tetragonal Ca3Fe2O4Cl2 (space group I4/mmm), fixed Sr3Fe2O4Cl2 cell by r2SCAN -> magnetic moment per atom 0.69 Bohr magnetons per atom
orthorhombic MnFe5Pt6 (space group Cmmm) by PBEsol (remark: not the ground state) -> magnetic moment per atom 1.65 Bohr magnetons per atom
rhombohedral TaCo (space group R-3m) by HSE06 -> magnetic moment per atom 1.15 Bohr magnetons per atom
VNi2Ge (space group I4/mmm) by PBEsol -> magnetic moment per atom 0.19 Bohr magnetons per atom
trigonal HgMn3Se3Te (space group P3m1) by r2SCAN (remark: not the ground state) -> magnetic moment per atom 1.88 Bohr magnetons per atom
tetragonal FeIr4In3 (space group P4/mmm), (001) plane strained biaxially by -1.2% by r2SCAN -> magnetic moment per atom 0.54 Bohr magnetons per atom
Ti3Co5Al2 (space group P4/mmm), +2.4% biaxial strain in the (001) plane by WC (remark: doubtful) -> magnetic moment per atom 0.02 Bohr magnetons per atom
cubic Cd2Gd (space group Fd-3m) by rSCAN -> magnetic moment per atom 2.56 Bohr magnetons per atom
trigonal Fe3CoPdIr (space group P3m1) by LDA -> magnetic moment per atom 1.45 Bohr magnetons per atom
rhombohedral Mn2Pd4InSn (space group R-3m), ferromagnetic order by r2SCAN -> magnetic moment per atom 1.09 Bohr magnetons per atom
monoclinic PdCo2Pt5Ni2 (space group P2/m) by HSE06 -> magnetic moment per atom 0.93 Bohr magnetons per atom
orthorhombic IrCr2SbO8 (space group Cmmm), +1.5% uniaxial deformation along [001] by PBEsol -> magnetic moment per atom 0.33 Bohr magnetons per atom
orthorhombic MnVRh10 (space group Imm2) by OFR2 (remark: not the ground state) -> magnetic moment per atom 0.14 Bohr magnetons per atom
orthorhombic Co2InAg3Au4 (space group Amm2) by mTASK (remark: not the ground state) -> magnetic moment per atom 0.45 Bohr magnetons per atom
cubic HfFe2 (space group Fd-3m) by PBEsol -> magnetic moment per atom 1.00 Bohr magnetons per atom [lab value: saturation moment per atom = 1.12 μB (4.2 K, saturation magnetization)]
BaRuGeO6 (space group P312) by rSCAN -> magnetic moment per atom 0.22 Bohr magnetons per atom
tetragonal CoPt2Pd2 (space group I4/mmm) by PBEsol+SOC -> magnetic moment per atom 0.56 Bohr magnetons per atom
tetragonal TiAuAg (space group I4mm) by r2SCAN -> magnetic moment per atom 0.21 Bohr magnetons per atom
Ca2CrSbO6 (space group C2/m), spins parallel by TM -> magnetic moment per atom 0.30 Bohr magnetons per atom [lab value: Ca2CrSbO6 (P21/c): saturation moment per atom = 0.235 μB (polycrystal, 2 K, magnetization)]
cubic Ni7Sn (space group Fm-3m), at 1.5 GPa by SOGGA -> magnetic moment per atom 0.31 Bohr magnetons per atom
SrMnSb2 (space group P4/nmm) by LDA -> magnetic moment per atom 0.00 Bohr magnetons per atom
CuMoO4 (space group C2/c) by r2SCAN+rVV10 -> magnetic moment per atom 0.17 Bohr magnetons per atom
RuCo2NiAl2 (space group P3m1), at 7.5 GPa by LDA -> magnetic moment per atom 0.12 Bohr magnetons per atom
trirutile Ta2VO6 by HISS (remark: not the ground state) -> magnetic moment per atom 0.33 Bohr magnetons per atom
orthorhombic CoNiCu6 (space group Cmmm) by PBEsol -> magnetic moment per atom 0.19 Bohr magnetons per atom
MnSe2 (space group P-3m1), spins 120° spiral by HSE06 -> magnetic moment per atom 0.00 Bohr magnetons per atom [lab value: MnSe2 (P-3m1): saturation moment per atom = 1.3 μB (monolayer, film, approximate, MBE-grown on GaSe-seeded GaAs)]
orthorhombic Sc6CrIr5 (space group Immm), at 6 GPa by LDA -> magnetic moment per atom 0.22 Bohr magnetons per atom
NiAu2 (space group C2/m), at 16 GPa by HSE06 (remark: doubtful: the run may have ended in a false, metastable or unconverged electronic or spin state) -> magnetic moment per atom 0.31 Bohr magnetons per atom
tetragonal Mn6ZnGeN2 (space group P4/mmm) by LDA -> magnetic moment per atom 0.55 Bohr magnetons per atom
monoclinic MnV5B8 (space group C2), (100) plane strained biaxially by -0.5% by r2SCAN -> magnetic moment per atom 0.17 Bohr magnetons per atom
rhombohedral CrP2Se6 (space group R3), (0001) plane strained biaxially by +3% by r2SCAN -> magnetic moment per atom 0.22 Bohr magnetons per atom
rhombohedral Fe7Co (space group R-3m) by PBEsol -> magnetic moment per atom 2.20 Bohr magnetons per atom